Simulation summary

TiNbC2 (P4/mmm, no. 123) was studied in PET-OMAD-S (machine-learned potential), where its energy of formation equals -0.8 eV/atom. NbZrCrN3 (I4mm, no. 107) was studied in DFT (PBEsol) (remark: doubtful: it includes the strain energy of another functional's geometry), where its energy of formation equals -1.4 eV/atom. Within r²SCAN+D3(BJ)-ATM+SOC, Hf8Mo4CN3 (P-3m1) (remark: doubtful: it includes the strain energy of another functional's geometry) is found to have an energy of formation of -0.7 eV/atom. WTa3STe7 (Pm, no. 6) was studied in rev-vdW-DF2, where its energy of formation equals -0.3 eV/atom. Within DFT (PBEsol), HfZrO4 (I-4m2, no. 119) is found to have an energy of formation of -3.5 eV/atom. W3VS8 (Imm2, no. 44) was studied in PBE+D3(BJ), where its energy of formation equals -1.0 eV/atom. Within PET-OMat-S (machine-learned potential), Ge3Si (P63mc) is found to have an energy of formation of 0.0 eV/atom. Zn2STe (P3m1, no. 156) (ordering with P3m1 symmetry, 12% of pairs unlike) was studied in PET-MAD-S 1.6 (machine-learned potential), where its energy of formation equals -0.7 eV/atom. Within PBE+U, Li3CuV2O6 (C2/m, no. 12) is found to have an energy of formation of -2.2 eV/atom. Within PET-MAD-S 1.6 (machine-learned potential), LiBaGaF6 (P312, no. 149) is found to have an energy of formation of -3.5 eV/atom. anti-rutile Ti2N was studied in DFT (PBEsol), where its energy of formation equals -1.5 eV/atom. In the lab, Ti2N (P42/mnm) shows a formation enthalpy of -397.4 kJ/mol (handbook value quoted as experimental). Within DFT (PBE), TaRu2Ag (Fm-3m, no. 225) is found to have an energy of formation of 0.1 eV/atom. GeSiC2 (R3m) was studied in LAK, where its energy of formation equals 0.1 eV/atom. Within DFT (PBE), SnS2 (I-42d, no. 122) (remark: doubtful: it includes the strain energy of another functional's geometry) is found to have an energy of formation of -0.3 eV/atom. Experiment gives SnS2 (P-3m1) a formation enthalpy of -167.4 kJ/mol (298 K). Within revPBE, Nb2Si3C5 (R3m, no. 160) is found to have an energy of formation of 0.1 eV/atom. Within rev-vdW-DF2, Sn2SeCTe5 (P3m1, no. 156) is found to have an energy of formation of 0.4 eV/atom. Within DFT-LDA, GaB3N2As2 (R3m, no. 160) (remark: doubtful: it includes the strain energy of another functional's geometry) is found to have an energy of formation of -0.4 eV/atom. Within DFT (PBE), SnCdS2 (P4/mmm, no. 123) is found to have an energy of formation of -0.4 eV/atom. Ag2Pb (P6/mmm, no. 191) was studied in MACE-MPA-0 (machine-learned potential), where its energy of formation equals 0.1 eV/atom. Within r2SCAN meta-GGA, TaNbCN (Pmm2, no. 25) (remark: doubtful: it includes the strain energy of another functional's geometry) is found to have an energy of formation of -0.8 eV/atom. ThCr2Si2-type BaPd2As2 was studied in DFT (PBE), where its energy of formation equals -0.8 eV/atom. ZrHf2Nb2N5 (R3m, no. 160) was studied in DFT-LDA (remark: doubtful: it includes the strain energy of another functional's geometry), where its energy of formation equals -2.1 eV/atom. Al5P3As2 (I-4m2) was studied in DFT (PBE), where its energy of formation equals -0.6 eV/atom. VMoC2 (P4/mmm, no. 123) was studied in DFT-LDA, where its energy of formation equals -0.2 eV/atom.